Computed values

compound & symmetry & system & functional & remark & result & expt. \\
\hline
KAg2SbTe4 & I-42m & - & PBEsol & without LO-TO splitting & highest-frequency Γ mode without LO–TO splitting 186 cm^-1 & - \\
CuPt-ordered InAlP2 & R3m & (11-20) surface, 8.0 Å film & PW91 & - & electron affinity χ 4.02 eV & - \\
IrNi₃GeSi₃ & Pm & Sb substituting for Si (next to 2 Ge, 1 Ir and 5 Ni), 8.33% Sb substitution & LDA & - & average DOS within approximately ±0.4 eV of the Fermi level 0.299 states/eV per atom & - \\
WTaS3Se & P3m1 & neutral S vacancy (site 2 of 6), 36-atom cell & r2SCAN+D3(BJ) & - & average DOS within approximately ±0.4 eV of the Fermi level 0.363 states/eV per atom & - \\
MgInAl2Si2 & Pmn21 & (100) surface, 6.0 Å film & PET-MAD-S 1.6 (machine-learned potential) & - & E_surf 0.74 J m-2 & - \\
Nb₃Te₄(0001) slab & P6₃/m & 3.6 Å thin film & PBEsol & - & average DOS within approximately ±0.2 eV of the Fermi level 0.567 states/eV per atom & - \\
TiSi & Cmmm & (010) surface, 8.3 Å film & WC & doubtful: it includes the strain energy of another functional's geometry & E_surf 1.35 J m-2 & - \\
FePCl & Pmn2₁ & - & HSE06 & - & computed bandgap energy 2.19 eV & - \\
W₃GeSi₅(100) slab & Fmm2 & 6.8 Å thin film & PBE & - & work function φ 4.37 eV & - \\
Ru4GeSi3 & R3 & - & PBEsol & - & computed occupied-unoccupied gap 0.184 eV & - \\
CsYHgSe₃ & Cmcm & - & r²SCAN & - & V/N 32.0 A^3/atom & volume = 30.65 Å³/atom (153 K, diffraction) \\
ScAlO3 & C2/m & - & mBJ & doubtful & hole effective mass (harmonic mean over directions) 2.992 m0 & - \\
In₂AlGaTe₄ & P3m1 & - & PET-OMat-S+D3(BJ) (machine-learned potential) & - & E_form -0.29 eV/atom & - \\
InGaAsP(010) slab & Pmc2₁ & 7.2 Å thin film & PBE & - & E_surf 0.45 J m-2 & - \\
PdNiSi₄ & R-3m & neutral Pd antisite on the Ni site, relative to the pure elements, supercell of 24 atoms & PET-OMat-S (machine-learned potential) & doubtful: it relaxed to a cell whose proportions differ from the given one's by over 8% & defect formation enthalpy ΔHf 0.47 eV & - \\
MgZn₂S₃(11-20) slab & P3m1 & 7.7 Å thin film & LDA & doubtful: it includes the strain energy of another functional's geometry & E_surf 0.73 J m-2 & - \\
LiOsO3 & R-3c & - & MACE-MPA-0 (machine-learned potential) & - & E_form -1.47 eV/atom & - \\
Ga₂Al₃NP₄(010) slab & Cm & 7.4 Å thin film & PBEsol & - & ⟨dNN⟩ 2.146 Å; distance between the top and bottom atomic planes of the slab 6.295 Å; shortest interatomic contact 1.816 Å & - \\
VCrMo₂N₄(11-20) slab & P-3m1 & 5.6 Å thin film & revPBE & doubtful: it includes the strain energy of another functional's geometry & E_surf 2.12 J m-2 & - \\
InGaPSb(11-20) slab & P3m1 & 6.3 Å thin film & PBE & - & computed minimum direct band gap 0.669 eV & - \\
Ge₃C & P-3m1 & Sb substituting for Ge (next to 4 Ge), on 1 of 24 sublattice sites & PBE & - & unit cell dimension a 3.690 Å; c-axis lattice parameter 12.35 Å; mean dopant-site bond length (CN = 4) 2.567 Å; volume change per atom 2.398 % & - \\
CuIn₂O₄ & I4₁/amd & - & r²SCAN & - & average DOS within approximately ±0.4 eV of the Fermi level 0.441 states/eV per atom; spin polarization P close to the Fermi level -96.63 %; largest local spin magnetic moment μ_spin 0.643 μB & - \\
3R-MoSe₂ & R3m & nanosheet, 4 monolayers & SCAN & doubtful & electron affinity χ 4.22 eV & - \\
2H-GaS & - & nanosheet, 1 monolayer & PET-OMat-S+D3(BJ) (machine-learned potential) & - & E_form -0.67 eV/atom & - \\